DFT results

| Compound | Symmetry | Case | Method | Remark | Result | experimental value |
|---|---|---|---|---|---|---|
| Sc5CCl8 | C2/m | N substituting for Cl (site 2 of 4), 1 in 16 | r²SCAN | - | a-axis length 17.98 Å; unit-cell parameter b 3.527 Å; unit cell dimension c 12.13 Å; mean dopant-site bond length (CN = 3) 1.969 Å; lattice volume change on a per-atom basis -0.184 % | - |
| CuInAl | Ima2 | - | r²SCAN | - | a-axis length 5.043 Å; unit-cell parameter b 6.406 Å; unit cell dimension c 6.314 Å | - |
| LaCoSb2 | P4/nmm | - | r²SCAN | - | a-axis length 4.430 Å; unit cell dimension c 10.08 Å; mass density 7.410 g/cm³; mean nearest-neighbor separation 2.875 Å; shortest interatomic distance 2.550 Å | - |
| MgHgZn2Te4 | P3m1 | - | HSE06 | - | a-axis length 4.465 Å; unit cell dimension c 14.72 Å; mass density 5.660 g/cm³; mean nearest-neighbor separation 2.707 Å; shortest interatomic distance 2.665 Å | - |
| Yb2Pd2In | P4/mbm | - | r²SCAN | - | a-axis length 7.497 Å; unit cell dimension c 3.872 Å | - |
| La4MnOS6 | P63mc | - | r²SCAN | not the ground state | a-axis length 9.518 Å; unit cell dimension c 6.855 Å | a = 9.477, c = 6.825 Å (diffraction) |
| chalcopyrite CuGaSe2 | I-42d | platinum substituting for copper (Pt_Cu), 25% Pt doping | r²SCAN | - | a-axis length 5.623 Å; unit cell dimension c 11.21 Å; mean dopant-site bond length (CN = 4) 2.464 Å; lattice volume change on a per-atom basis 1.506 % | - |
| AlSb | - | silver substituting for aluminum (Ag_Al), 1-in-27 replacement | r²SCAN | - | a-axis length 6.181 Å; mean dopant-site bond length (CN = 4) 2.719 Å; lattice volume change on a per-atom basis 0.158 % | - |